Simulation summary

| formula | space group | case | observed | theory | remark | result |
|---|---|---|---|---|---|---|
| Cu₃Rh₂PtNi₂ | Cm, monoclinic | - | - | PET-OMat-S (machine-learned potential) | - | ΔHf 0.02 eV per atom |
| Sc2Ti2Ir3 | R-3m | -1.5% uniaxial strain along [1-100] | - | PET-MAD-S 1.6 (machine-learned potential) | - | cell volume per atom 17.4 A^3/atom |
| Li₉BiSb₂ | Immm, orthorhombic | - | - | DD-r2SCANH | doubtful: the step to a band edge, which was taken from another method's bands, may not hold here | theoretical bandgap 1.41 eV |
| Mg₂Ag₃Cd₃ | P6̄m2, hexagonal | -1.6% strain applied along the [11̄00] axis | - | r2SCAN | - | cell volume per atom 18.8 A^3/atom |
| Ti2PtCuAl2 | P-6m2 | -2.4% uniaxial strain along [1-100] | - | HSE06 | - | theoretical bandgap 0.00 eV |
| GaAl3P2As2 | Amm2 | -2.4% biaxial strain in the (010) plane | - | r2SCAN | - | theoretical bandgap 1.40 eV |
| bronze-phase TiO₂ | - | - | TiO2 (P42/mnm): volume 10.41 Å³/atom (diffraction) | PBEsol | - | cell volume per atom 11.9 A^3/atom |
| BiSbOS2 | P4/nmm | - | - | BEEF-vdW | - | wavenumber of the lowest-lying optical phonon at the Brillouin zone centre (negative if imaginary) -167.0 cm⁻¹ |
| Rb₂TlAs | Amm2, orthorhombic | constrained to the Cs₂TlAs lattice | - | v2-sregTM | - | theoretical direct band gap 0.367 eV |
| delafossite AgScO₂ | - | - | a = 3.211, c = 18.538 Å (3-layer polytype, powder) | HSE06 | - | lattice parameter a 3.217 angstrom; cell length c 18.55 angstrom; mass density 5.540 g/cm³; mean nearest-neighbour distance 2.085 angstrom |
| Zr3TiNb2Ge4 | Amm2 | - | - | r2SCAN | - | distance from zirconium to the furthest atom in its first coordination sphere 2.863 angstrom |
| CdHg₅Te₆ | P3m1, trigonal | - | - | PBEsol | - | theoretical bandgap 0.00 eV |